compound  space group  system  functional  cell volume per atom [Å³ per atom]  measured
trigonal SrNbSbS6  P312  -  optB86b-vdW  25.3  -
monoclinic Na2CO3  C2/m  +1.2% biaxial strain in the (100) plane  DFT (PBE)  12.2  unstrained Na2CO3 (C2/m): volume 11.52 Å³/atom (diffraction)
Ge7C  P3m1  -  PET-MAD-S 1.6 (machine-learned potential)  20.1  -
monoclinic NbMoSe4  Cm  -  rev-vdW-DF2  21.5  -
monoclinic VAs3O9  Cc  -  PBE+U  16.6  -
orthorhombic W2CoPt  Pmm2  at 2 GPa  DFT (LDA)  13.7  -
monoclinic Nb3ZrN4  C2/m  -  DFT (PBEsol)  10.8  -
orthorhombic AuCu9In2  Cmmm  at 6 GPa  SevenNet-0 (machine-learned potential)  13.4  -